compound  space group  case  functional  remark  result  experimental value
Ni2GeSi  P21/m  -  DFT (LDA)  -  volume 12.2 Å³ per atom  -
InGaSb2  Pmn21  (100) surface, 8.9 Å film  DFT-PBE  -  ionization energy 4.77 eV  -
AuCd-type MoPt  -  Au substituting for Pt, 25% Au-doped  DFT-PBEsol  -  lattice constant a 4.481 Å; lattice constant b 2.734 Å; lattice constant c 4.934 Å; mean distance from the doped site to its 12 nearest neighbours 2.784 Å; change in volume per atom 1.603 %  -
LiInTe2 (lithium indium telluride)  P3m1  -  DFT-PBEsol  -  volume 32.0 Å³ per atom  -
MnCoBi3Sb  Pm  -  SevenNet-l3i5 (machine-learned potential)  doubtful: it relaxed to a cell whose proportions differ from the given one's by over 8%  formation energy 0.07 eV per atom  -
AgAu  R-3m  -  optB88-vdW  -  density of states within about 0.4 eV of the Fermi level 0.262 states/eV per atom  -
BaSnS2  -  thin film exposing the (010) face, approximately 12 Å thick, with Ca on the outermost Ba sites  DFT-PBEsol  -  mean distance to the nearest neighbour 2.648 Å; height between the outermost atoms 8.862 Å; distance from a replaced site to the nearest atom of the rest of the film 2.674 Å  -
hexagonal La2O3  P-3m1  (0001) surface, 12.4 Å film  PBE+D3(BJ)  doubtful: it includes the strain energy of another functional's geometry  surface energy 0.97 J/m²  -
Ga2TeSe  R3m  sheet, 1 layer  HSE06@PBE  -  computed smallest direct gap 1.927 eV  GaTe0.5Se0.5 (alloy, monoclinic, C2/m): band gap 1.8 eV (nanostructure, photoluminescence)
HfSiO4  F-43m  (110) surface, 8.7 Å film  DFT (LDA)  -  electron affinity 5.22 eV  -
ferroelectric lithium tantalate (11-20)  R3c  10.3 Å thick film  DFT-PBEsol  -  mean distance to the nearest neighbour 1.891 Å; distance between the film's outermost nuclei 9.662 Å; shortest distance between two atoms 1.787 Å  -
Co2NiFe  P4/mmm  -  PET-OMat-S (machine-learned potential)  -  shear modulus (Hill average) 82.59 GPa; Young's modulus (Hill average) 213.8 GPa; highest zone-centre vibration of the computed cell 274.8 cm⁻¹; energy of mixing from Ni3Fe and Co3Fe in the Pm-3m structure -5.088 meV/atom; Poisson's ratio (Hill average) 0.294; longitudinal speed of sound in a polycrystal 5.689 km/s  -
face-centered cubic lithium metal  -  -  DFT (r2SCAN)  -  volume 21.1 Å³ per atom  volume 21.35 Å³/atom (diffraction)
Co4HfZrSi4  Cmmm  -  MACE-MPA-0 (machine-learned potential)  -  formation energy -0.79 eV per atom  -
Hf3Nb5C2N6  Amm2  -  PET-MAD-S 1.6 (machine-learned potential)  -  highest zone-centre vibration of the computed cell 645.5 cm⁻¹  -
cristobalite silica  P41212  neutral O vacancy defect, 24-atom host supercell, O-rich regime  DFT-PBE  -  formation energy 5.09 eV  -
TiNbO4  Cmmm  -  DFT-PBE  -  volume 11.3 Å³ per atom  -
HfTiNbN3 (010)  Imm2  6.5 Å thick film  DFT-PBE  -  work function 2.60 eV  -
ZnSiO3 (zinc metasilicate)  C2/m  (100)-oriented surface, 11.8 Å thick film  PBEsol+D3(BJ)  -  ionization energy 6.42 eV  -
LiFeP (100)  P4/nmm  5.5 Å thick film  r2SCAN+rVV10  doubtful: it includes the strain energy of another functional's geometry  surface energy 1.93 J/m²  -
δ′-LiAl3 (111)  Pm-3m  11.6 Å thick film  PBE+D3(BJ)  doubtful: it includes the strain energy of another functional's geometry  surface energy 1.13 J/m²  -
rutile germania (100)  -  20.1 Å thick film  DFT (LDA)  -  electron affinity 6.33 eV  -
SnO (tin monoxide)  -  nanosheet  hybrid DFT (HSE06)  -  ionization energy 5.99 eV  -
α-PbO2-type titanium dioxide (100)  -  11.3 Å thick film  DFT (r2SCAN)  -  ionization energy 8.10 eV  TiO2 (anatase, I41/amd): ionisation energy 7.3 eV (valence band maximum relative to vacuum)